DFT results

Task: estimate the GFN1-xTB (tight binding) result for C$_{3}$Ge$_{2}$Si$_{5}$ [I$\bar{4}$m2, No. 119] ((001) plane strained biaxially by +1.6%).
Answer: strain energy per atom 5.388 meV/atom and ⟨σ$_{∥}$⟩ (tension positive) 3.690 GPa

Q: What does HSE06 hybrid DFT give for RhSc$_{2}$Zn$_{3}$ [R$\bar{3}$m, No. 166]?
A: The calculated E$_{g}$ is 0.00 eV.

Q: What does DFT (PBEsol) give for Sc2HfCu [P4/mmm] (-0.5% uniaxial strain along [001])?
A: The average DOS within approximately ±0.2 eV of the Fermi level is 1.026 states/eV per atom, the average Fermi velocity is 2.779 10⁵ m/s, the strain energy per atom is 0.191 meV/atom and the stress along the uniaxial loading direction (positive for tension) is -0.397 GPa.

Q: What does SevenNet-0 (machine-learned potential) give for AlBaCuZn [R3m, No. 160]?
A: The formation energy per atom is -0.24 eV per atom.

Task: estimate the r2SCAN meta-GGA result for BaTaN3 [Cmcm].
Answer: m$_{h}$* (harmonic average over directions) 0.782 m_e and largest normal-mode wavenumber at the simulation cell's Brillouin-zone center 1136 1/cm

Q: What does evGW@r2SCAN give for CaCl$_{3}$In [Cmcm, No. 63]?
A: The calculated E$_{g}$ is 5.95 eV.

Task: estimate the r2SCAN meta-GGA result for ordered LiIn$_{0.5}$Ga$_{0.5}$Se$_{2}$ [I$\bar{4}$, No. 82] (under 4.5 GPa pressure).
Answer: V/N 22.5 Å^3/atom

Q: What does DFT (PBEsol) give for ordered Zn$_{0.25}$Cd$_{0.25}$Hg$_{0.5}$Te [P$\bar{4}$2m, No. 111]?
A: The VRH shear modulus G is 15.55 GPa, the Hill-averaged Young's modulus is 41.67 GPa, the elastic constant C$_{11}$ is 56.07 GPa, the elastic constant C$_{12}$ is 37.31 GPa, the elastic constant C$_{13}$ is 36.91 GPa and the elastic constant C$_{33}$ is 55.39 GPa.

Task: estimate the r2SCAN meta-GGA result for Cu$_{3}$GeY [P4mm, No. 99] (constrained to the YPt$_{3}$Ge lattice).
Answer: average DOS within approximately ±0.2 eV of the Fermi level 0.565 states/eV per atom, direction-averaged Drude plasma frequency 4.683 eV, intraband plasma frequency ω$_{p}$ (E ∥ ab) 4.593 eV, Drude plasma energy ħω_p along the c axis 4.857 eV, direction-averaged resistivity scaling figure of merit (ρ$_{0λ}$) 12.23 10⁻¹⁶ Ω m² and ρλ perpendicular to the c-axis 12.56 10⁻¹⁶ Ω m²

Q: What does DFT (PBEsol) give for LiMoTa$_{2}$ [P4/mmm, No. 123]?
A: The lowest Γ-point phonon frequency excluding acoustic modes (imaginary reported as negative) is 85.48 1/cm, the phonon resistivity ρ$_{ph}$ perpendicular to c at T = 300 K is 20.43 μΩ-cm, the phonon-induced electrical resistivity in the c direction at 300 K is 25.56 μΩ-cm, the λ$_{e}$-ph is 0.710 and the electron MFP at 300 K is 4.782 nm.

Q: What does PBEsol+D3(BJ) give for wurtzite CdSe ((11$\bar{2}$0) plane strained biaxially by -0.5%)?
A: The calculated lowest direct bandgap is 0.603 eV.
Measurements on unstrained CdSe (P63mc) find a band gap of 1.7 eV (bulk).

Q: What does DFT (PBEsol) give for ordered Cd$_{0.5}$Zn$_{0.5}$S$_{0.25}$Se$_{0.75}$ [Amm2, No. 38] (remark: doubtful)?
A: The average high-frequency dielectric constant is 7.430 and the long-wavelength refractive index n$_{∞}$ averaged over polarisation directions is 2.726.

Task: estimate the vdW-DF result for CsCl-type CsI.
Answer: V/N 49.8 Å^3/atom
Experimentally, it has a volume of 47.62 Å³/atom (diffraction).

Q: What does HSE06 hybrid DFT give for ScB3N4 [P-4m2]?
A: The calculated E$_{g}$ is 1.26 eV.

Q: What does r2SCAN meta-GGA give for Al$_{2}$CaPtZn [I4mm, No. 107]?
A: The ρ × λ parallel to the c axis is 13.95 10⁻¹⁶ Ω m².

Task: estimate the vdW-DF-cx result for Cu$_{2}$STe$_{2}$ [C2/m, No. 12] ((001) plane strained biaxially by -1.5%).
Answer: V/N 22.3 Å^3/atom

Q: What does DFT-LDA give for Ba3Sr [P-6m2] (remark: doubtful)?
A: The average Fermi velocity is 2.160 10⁵ m/s.

Task: estimate the DFT-LDA result for PbPt$_{2}$SiTi$_{2}$ [R3m, No. 160] (remark: doubtful: it includes the strain energy of another functional's geometry).
Answer: formation energy per atom -0.73 eV per atom

Task: estimate the DFT (PBEsol) result for AgAlGaKS$_{4}$ [I$\bar{4}$, No. 82].
Answer: m$_{h}$* (harmonic average over directions) 2.048 m_e, largest normal-mode wavenumber at the simulation cell's Brillouin-zone center 435.8 1/cm and enthalpy of mixing ΔH$_{mix}$ from the I$\bar{4}$2m end members KAgGa$_{2}$S$_{4}$ and KAgAl$_{2}$S$_{4}$ 0.985 meV/atom

Q: What does PET-OMat-S (machine-learned potential) give for CCdN$_{2}$ [I$\bar{4}$2d, No. 122]?
A: The lowest Γ-point phonon frequency excluding acoustic modes (imaginary reported as negative) is 13.31 1/cm.

Task: estimate the r2SCAN meta-GGA result for GaAlN2 [R3m] (+2% biaxial strain in the (10-10) plane).
Answer: static ε$_{r}$ 9.2

Task: estimate the r2SCAN50 result for As$_{4}$Se$_{5}$ [P2$_{1}$/m, No. 11] (under 1.5 GPa pressure).
Answer: calculated lowest direct bandgap 4.121 eV

Q: What does DFT-LDA give for Ag$_{2}$K$_{2}$S$_{4}$Zr [C222, No. 21]?
A: The calculated E$_{g}$ is 1.57 eV.

Task: estimate the DFT (PBEsol) result for CuHfPd$_{2}$ [P4/mmm, No. 123].
Answer: bulk modulus 182 GPa